Simulation summary

BaTiO3 in Amm2, +1.5% shear, axes [001] and [010] by r2SCAN meta-GGA => theoretical E_g (direct) 3.054 eV; vs experimental value: unstrained BaTiO3 (tetragonal, P4mm): smallest direct gap 3.05 eV (single crystal, 298 K, from k^2 extrapolation, optical absorption edge)
Ca2HgP2 in I4/mmm by LAK => theoretical E_g (direct) 1.342 eV
zincblende CdS, -1% (110) biaxial strain by r2SCAN-L => theoretical E_g (direct) 1.312 eV; vs experimental value: unstrained CdS (sphalerite, F-43m): band gap 2.42 eV (298 K)
In2GaP3 in I-4m2, -1.5% (001) biaxial strain by HSE06 hybrid DFT => theoretical E_g (direct) 1.685 eV
Ba2GeO4 in I4/mmm, at the lattice parameters of Ba2SnO4 by rMGGAC => theoretical E_g (direct) 3.376 eV
chalcopyrite ZnSiP2, under uniaxial strain of -3% in the [110] direction by AM05 => theoretical E_g (direct) 1.182 eV; vs experimental value: unstrained ZnSiP2 (I-42d): smallest direct gap 2.96 eV (300 K, electroreflectance)
Cs2PtF6 in Fm-3m by HSE06 hybrid DFT => theoretical E_g (direct) 5.067 eV
Ba3Al2MoO9 in P-3m1, at 2 gigapascals by r2SCAN meta-GGA => theoretical E_g (direct) 2.098 eV
MgCd3Hg2Te6 in P3m1, +2.4% uniaxial strain along [1-100] by HSE06 hybrid DFT => theoretical E_g (direct) 0.789 eV
thortveitite-type Sc2Si2O7 by DD-RSH-CAM => theoretical E_g (direct) 8.723 eV
Li3Sb in Fm-3m, +2% (001) biaxial strain by PBE0 => theoretical E_g (direct) 3.482 eV; vs experimental value: Li3Sb (Fm-3m): smallest direct gap 3.1 eV (film, optical)
CdZn5SSe5 in Cm, +2.4% shear, axes [001] and [010] by TASK => theoretical E_g (direct) 2.836 eV